1. BeZnSeTe (space group P3m1), under biaxial strain of -0.5% in the (0001) plane: PET-OMat-S+D3(BJ) (machine-learned potential) strain-induced change in total energy 0.513 meV atom⁻¹, average in-plane normal stress (+ tensile, − compressive) -0.738 GPa
2. fluorite-type niobium dihydride (space group Fm-3m), +2.4% uniaxial deformation along [001]: r²SCAN atomic volume 7.9 Å^3/atom; vs measured: unstrained NbH2 (Fm-3m): volume 7.92 Å³/atom (diffraction)
3. scheelite-type silver perrhenate: r²SCAN atomic volume 13.9 Å^3/atom; vs measured: volume 14.18 Å³/atom (297 K, diffraction)
4. rock-salt HfN (space group Fm-3m), +0.8% uniaxial strain along [110]: GGA-PBE density of states within about 0.2 eV of the Fermi energy 0.311 states/eV per atom, avg. Fermi velocity vF 10.65 10⁵ m/s, intraband plasma frequency ωp (isotropic average) 9.108 eV, bulk resistivity × MFP, directional mean 6.583 10⁻¹⁶ Ω m², strain-induced change in total energy 0.819 meV atom⁻¹, tension-positive uniaxial stress 2.814 GPa; vs measured: HfN (Fm-3m): plasma energy 7.3 eV (film, 295 K, Drude-Lorentz fit to published optical spectra)
5. cubic cadmium fluoride, at a pressure of 9 GPa: GW (G0W0 from PBE) theoretical minimum direct band gap 6.451 eV; vs measured: CdF2 (Fm-3m) at ambient pressure: smallest direct gap 8.7 eV
6. CaCrSe4 (space group I41/amd): GGA-PBEsol density of states within about 0.4 eV of the Fermi energy 0.382 states/eV per atom
7. ScGaAl2N4 (space group P4mm): PBE0 theoretical bandgap 2.61 eV
8. VGa₂ (space group P6/mmm): GGA-PBE density of states within about 0.2 eV of the Fermi energy 0.767 states/eV per atom, avg. Fermi velocity vF 2.594 10⁵ m/s
9. germanium carbide (space group R-3m), +1% uniaxial deformation along [1-100]: GFN1-xTB (tight binding) theoretical bandgap 1.26 eV
10. PdTe2 (space group P-3m1), -1.2% biaxial strain in the (0001) plane: GGA-PBE lowest zone-center optical phonon frequency (negative if imaginary) 79.46 1/cm
11. WRu₂Al (space group Fm-3m): DFT-LDA atomic volume 13.7 Å^3/atom
12. α-cristobalite silica, at a pressure of 1.5 GPa: Vashishta (force field) atomic volume 12.7 Å^3/atom; vs measured: SiO2 (P41212) at ambient pressure: volume 14.27 Å³/atom (296 K, diffraction)
13. B3 beryllium sulfide: GGA-PBEsol harmonic average of the effective mass of holes over crystal directions 0.453 mₑ, Voigt–Reuss–Hill shear modulus 66.22 GPa, aggregate Young's modulus Y (VRH) 162.0 GPa, single-crystal elastic constant C11 160.5 GPa, single-crystal elastic constant C12 65.87 GPa
14. Ag2S (space group Pn-3m): r²SCAN (remark: doubtful) atomic volume 26.0 Å^3/atom; vs measured: Ag2S (P21/c): volume 18.93 Å³/atom (diffraction)
15. Nowotny–Juza LiMgAs, at a pressure of 5 GPa: LDA+SOC harmonic average of the effective mass of holes over crystal directions 0.296 mₑ
16. MgZnSe2 (space group P3m1), -1% biaxial strain in the (0001) plane: PET-MAD-S 1.6+D3(BJ) (machine-learned potential) directionally averaged lattice thermal conductivity κL at 300 K 16.16 W m-1 K-1, 300 K lattice thermal conductivity (LTC) transverse to the c axis 16.80 W m-1 K-1, lattice contribution to the c-axis thermal conductivity at 300 K 14.89 W m-1 K-1, isotopically pure lattice thermal conductivity κ_pure at 300 K, averaged over x, y and z 17.40 W m-1 K-1
17. CuMgPdSn (space group F-43m): DFT-LDA lowest zone-center optical phonon frequency (negative if imaginary) 93.75 1/cm
18. NaCl-type scandium monosulfide, +2.4% uniaxial deformation along [001]: DFT-LDA density of states within about 0.2 eV of the Fermi energy 0.528 states/eV per atom, avg. Fermi velocity vF 7.133 10⁵ m/s
19. YSc₃Sb₄ (space group Pm-3m): PET-OMAD-S (machine-learned potential) formation enthalpy -1.02 eV per atom
20. hcp zirconium, ε_biax = +2% in the (0001) plane, all other strains zero: EAM (force field) strain-induced change in total energy 13.89 meV atom⁻¹, average in-plane normal stress (+ tensile, − compressive) 4.962 GPa
21. NbIr (space group P4/mmm): LAK atomic volume 16.5 Å^3/atom; vs measured: volume 15.66 Å³/atom (diffraction)
22. TiInN₂ (space group P4/mmm): GGA-PBEsol (remark: doubtful: the cell and its end members may not have kept one structure) excess enthalpy over a mechanical mixture of Fm-3m TiN and Fm-3m InN 331.5 meV atom⁻¹
23. ZrTaCN (space group P3m1): PET-OMat-S (machine-learned potential) (remark: without LO-TO splitting) highest optical phonon frequency at Γ 704 1/cm
24. antifluorite potassium selenide (space group Fm-3m): GGA-PBEsol calculated density 2.392 g/cm³, average nearest-neighbor distance ⟨dNN⟩ 3.284 angstrom, unit cell dimension a 7.585 angstrom, mean bond length between the K site and its 4 nearest neighbours 3.284 angstrom; vs measured: density 2.29 g/cm³ (cubic, 298 K), a = 7.692 Å (antifluorite)